crystal  symmetry  functional  remark  result  experiment
B2 CuPd  Pm$\bar{3}$m, cubic  PBE  -  polarization-averaged intraband plasma energy 5.705 eV; direction-averaged ρλ 9.583 10⁻¹⁶ Ω m²; ab-plane unscreened plasma frequency 5.685 eV; Drude plasma energy ħω_p along the c axis 5.689 eV; basal-plane resistivity scaling figure of merit (ρ$_{0λ}$) 9.656 10⁻¹⁶ Ω m²; (ρλ)_c 9.632 10⁻¹⁶ Ω m²  -
Ca$_3$Ag intermetallic  Pm$\bar{3}$m, cubic  PBE  -  polarization-averaged intraband plasma energy 3.042 eV; direction-averaged ρλ 22.46 10⁻¹⁶ Ω m²  -
Sr  Im-3m  PBEsol  doubtful  polarization-averaged intraband plasma energy 2.586 eV  -
fcc Ag  -  PBE  -  polarization-averaged intraband plasma energy 8.989 eV; direction-averaged ρλ 8.671 10⁻¹⁶ Ω m²; density of states N(E) averaged over approximately E$_F$ ± 0.4 eV 0.311 states/eV per atom  plasma energy 9.2 eV (optical constants)
Pt  Fm$\bar{3}$m, cubic  PBE  -  polarization-averaged intraband plasma energy 8.479 eV; direction-averaged ρλ 3.598 10⁻¹⁶ Ω m²  plasma energy 5.15 eV (Drude fit by eye to infrared optical constants)
face-centered cubic Pd  -  r2SCAN  -  polarization-averaged intraband plasma energy 7.286 eV; direction-averaged ρλ 4.463 10⁻¹⁶ Ω m²  plasma energy 6.5 eV (crystalline, Drude fit)
CuPt intermetallic  P4/mmm, tetragonal  WC  -  polarization-averaged intraband plasma energy 6.580 eV; ab-plane unscreened plasma frequency 6.860 eV; Drude plasma energy ħω_p along the c axis 5.981 eV; direction-averaged ρλ 6.930 10⁻¹⁶ Ω m²; basal-plane resistivity scaling figure of merit (ρ$_{0λ}$) 6.104 10⁻¹⁶ Ω m²; (ρλ)_c 9.505 10⁻¹⁶ Ω m²  -
Fe3Cu  Pm-3m  PBEsol  -  polarization-averaged intraband plasma energy 5.531 eV; direction-averaged ρλ 6.296 10⁻¹⁶ Ω m²; ν$_{VRH}$ 0.291; longitudinal acoustic velocity (polycrystalline average) 5.679 km s⁻¹; shear sound speed (polycrystalline) 3.085 km s⁻¹; θ$_D$ from elastic constants 462.6 K  -
PtAu intermetallic  P4/mmm, tetragonal  PBEsol  -  polarization-averaged intraband plasma energy 6.948 eV; ab-plane unscreened plasma frequency 7.123 eV; Drude plasma energy ħω_p along the c axis 6.584 eV; direction-averaged ρλ 7.252 10⁻¹⁶ Ω m²; basal-plane resistivity scaling figure of merit (ρ$_{0λ}$) 6.771 10⁻¹⁶ Ω m²; (ρλ)_c 8.451 10⁻¹⁶ Ω m²  -
Co$_2$NiAl$_3$ intermetallic  P$\bar{3}$m1, trigonal  PBE  doubtful  polarization-averaged intraband plasma energy 5.107 eV; Drude plasma energy ħω_p along the c axis 5.150 eV  -
B2 CoAl  -  PBEsol  -  polarization-averaged intraband plasma energy 4.045 eV; direction-averaged ρλ 17.00 10⁻¹⁶ Ω m²  -
Al  Fm-3m  PBEsol  -  polarization-averaged intraband plasma energy 12.41 eV; direction-averaged ρλ 5.056 10⁻¹⁶ Ω m²  plasma energy 12.5 eV (Drude fit to optical data), product of resistivity and mean free path 7.6 10⁻¹⁶ Ω m² (single crystal, by Fuchs' model, residual resistivity against thickness)
body-centered cubic Li  -  PBE+rVV10L  -  polarization-averaged intraband plasma energy 6.699 eV; direction-averaged ρλ 9.493 10⁻¹⁶ Ω m²  plasma energy 6.4 eV (Drude fit to optical data)
face-centered cubic Ru  -  PBE  -  polarization-averaged intraband plasma energy 10.37 eV; direction-averaged ρλ 3.547 10⁻¹⁶ Ω m²; ν$_{VRH}$ 0.254; longitudinal acoustic velocity (polycrystalline average) 6.739 km s⁻¹; shear sound speed (polycrystalline) 3.870 km s⁻¹; θ$_D$ from elastic constants 533.3 K  Ru (A3, P63/mmc): Debye temperature 580 K; Ru (P63/mmc): product of resistivity and mean free path 5.06 10⁻¹⁶ Ω m² (film, by Fuchs' model, Fuchs-Sondheimer fit of resistivity against thickness), longitudinal speed of sound 6.534 km/s (298 K), transverse speed of sound 3.93 km/s (single crystal, 295 K); Ru (hcp, P63/mmc): Poisson's ratio 0.25
KPb3  Pm-3m  PBEsol  -  polarization-averaged intraband plasma energy 6.718 eV; direction-averaged ρλ 10.07 10⁻¹⁶ Ω m²  -